First-principles data

1. Ge<sub>3</sub>Si<sub>3</sub>N<sub>8</sub> (R3), neutral vacant Si site (VSi), supercell of 28 atoms: PBEsol net magnetic moment of the simulation cell (spin only) 4 Bohr magnetons, maximum site-projected spin moment 0.485 Bohr magnetons
2. MoPt2-type VNi<sub>2</sub> (0 1 0) surface, thickness t = 8.8 Å: PBEsol mean nearest-neighbour distance 2.459 angstrom, extent of the slab's atomic coordinates along the surface normal 7.033 angstrom, shortest interatomic contact 2.428 angstrom
3. AuCuO (Cmme), Hg substitutional on Cu (HgCu), 1 out of 8: PBEsol (remark: doubtful) a-axis length 6.683 angstrom, average bond length at the dopant site (2 nearest neighbors) 2.380 angstrom, per-atom volume change ΔV/V<sub>0</sub> 2.300 %
4. CuS2 (Pa-3): PBEsol volume 15.6 A^3/atom [experiment: volume 16.17 Å³/atom (diffraction)]
5. Hf<sub>2</sub>CH (R-3m), B substitutional on C (BC), 1 out of 7: PBE (remark: doubtful: it includes the strain energy of another functional's geometry) energy of substitution 0.73 eV
6. Ta<sub>3</sub>NbC<sub>4</sub> (P-6m2): PBE (remark: doubtful) DOS within ~0.4 eV of E<sub>F</sub> 0.394 states/eV per atom
7. Hf<sub>2</sub>Ti<sub>5</sub>N<sub>7</sub> (C2/m): r2SCAN+rVV10 DOS within ~0.4 eV of E<sub>F</sub> 0.385 states/eV per atom
8. MgZn<sub>3</sub>O<sub>4</sub> (Pm): SevenNet-l3i5+D3(BJ) (machine-learned potential) volume 12.1 A^3/atom
9. Sb<sub>2</sub>STe<sub>2</sub>, Si substitutional on Sb (SiSb) (5-fold site) in a sheet, 1 out of 12: PBE energy of substitution 1.04 eV
10. LiAuSn, (10-10) film, about 8 Å thick, with Zn for the outermost Sn: PBEsol DOS within ~0.2 eV of E<sub>F</sub> 0.309 states/eV per atom
11. K<sub>2</sub>ClBr (R-3m), Se substitutional on Cl (SeCl), 14.3% Se doping: LDA a-axis length 4.452 angstrom, c-axis lattice parameter 21.41 angstrom, average bond length at the dopant site (6 nearest neighbors) 3.191 angstrom, per-atom volume change ΔV/V<sub>0</sub> 1.299 %
12. La6Ag2SiGeS14 (P3): r2SCAN crystal density 4.766 g cm⁻³, mean nearest-neighbour distance 2.450 angstrom, a-axis length 10.49 angstrom, c-axis lattice parameter 5.845 angstrom, average distance from Si to its 4 nearest neighbors 2.131 angstrom, average distance from Ge to its 4 nearest neighbors 2.218 angstrom
13. Co (Fm-3m): r2SCAN+rVV10 DOS within ~0.4 eV of E<sub>F</sub> 0.719 states/eV per atom, spin polarisation in the vicinity of the Fermi level -68.55 %, maximum site-projected spin moment 1.849 Bohr magnetons [experiment: Co (cubic close-packed (fcc), nanocrystalline, Fm-3m): ordered moment 1.8 μB (film, 21.6 nm, for Co, 300 K, SQUID magnetometry)]
14. CdZn<sub>5</sub>S<sub>4</sub>Te<sub>2</sub> (Cm): PBE+D3(BJ) (remark: doubtful) directional harmonic mean hole mass ⟨1/m<sub>h</sub>*⟩⁻¹ 0.549 m₀
15. Ta4C3 (R3m), neutral Ta vacancy (site 2 of 4), 28-atom cell: PBE DOS within ~0.4 eV of E<sub>F</sub> 0.436 states/eV per atom
16. Ta, (111) film, about 13 Å thick, with Au for the outermost Ta: LDA E<sub>vac</sub> − E<sub>F</sub> 5.00 eV
17. Co<sub>3</sub>Al<sub>8</sub> (C2/m): MEAM (force field) volume 13.6 A^3/atom
18. α-zirconium monosilicide (Pnma), neutral vacant Si site (VSi), 32-atom supercell, Zr-rich conditions: PBEsol defect formation energy 1.08 eV
19. MgScSe<sub>2</sub>I (1 0 0) surface (I-4m2), thickness t = 6.4 Å: PBEsol E<sub>vac</sub> − E<sub>CBM</sub> 4.73 eV
20. In6Te7Se (R3m), far pair: rVV10 (remark: doubtful) DOS within ~0.4 eV of E<sub>F</sub> 0.310 states/eV per atom
21. MgZnF<sub>4</sub> (1 0 0) surface (Cmmm), thickness t = 6.7 Å: PBEsol ionization potential 9.19 eV
22. rutile titania (0 0 1) surface, thickness t = 7.4 Å: PBE computed band gap E<sub>g</sub> 1.57 eV [experiment: bulk TiO2 (rutile, P42/mnm): band gap 3.0 eV (bulk)]
23. Cs<sub>4</sub>I<sub>3</sub>Br (Im-3m), neutral interstitial O atom (O<sub>i</sub>), 32-atom supercell, referenced to the pure elements: PBE defect formation energy 0.40 eV
24. C54 titanium disilicide: MACE-MPA-0 (machine-learned potential) volume 14.0 A^3/atom [experiment: volume 14.14 Å³/atom (diffraction)]
25. GaAlAs<sub>2</sub> (Pmn2<sub>1</sub>): r2SCAN a-axis length 4.014 angstrom, unit-cell parameter b 8.026 angstrom, c-axis lattice parameter 5.666 angstrom, crystal density 4.487 g cm⁻³, mean nearest-neighbour distance 2.453 angstrom, shortest interatomic contact 2.453 angstrom
26. α-LiAlO2 (R-3m), (11-20) surface, 5.7 Å film: PBEsol+D3(BJ) computed band gap E<sub>g</sub> 3.53 eV
27. carbon (1 1 0) surface (Fd-3m), H-terminated 10.1 Å slab: PET-OMat-S (machine-learned potential) surface energy referenced to the bulk and molecular H<sub>2</sub> -0.991 J/m²
28. Sn<sub>2</sub>Ge<sub>2</sub>Te<sub>3</sub>Se (Pm): rev-vdW-DF2 volume 29.0 A^3/atom
29. Hf<sub>2</sub>SnGeO<sub>8</sub> (Immm): PBE crystal density 7.825 g cm⁻³, mean nearest-neighbour distance 1.995 angstrom, a-axis length 6.298 angstrom, unit-cell parameter b 6.728 angstrom, c-axis lattice parameter 6.774 angstrom, average distance from Ge to its 6 nearest neighbors 1.961 angstrom
30. HfNbN<sub>2</sub> (P3m1), neutral vacant Nb site (VNb), supercell of 36 atoms: PBE (remark: doubtful: the average over energy may be far from the value at the Fermi level itself, and can even change the other way) DOS within ~0.4 eV of E<sub>F</sub> 0.340 states/eV per atom
31. Al<sub>7</sub>PAs<sub>6</sub> (R3m), neutral P antisite on the As site (PAs) (site 3 of 6), supercell of 56 atoms: PBE0 computed max. energy gap near E<sub>F</sub> 2.638 eV, computed occupied-unoccupied gap 2.638 eV
32. NaLi2CuTiSe4 (P-42m): HSE06 computed band gap E<sub>g</sub> 2.58 eV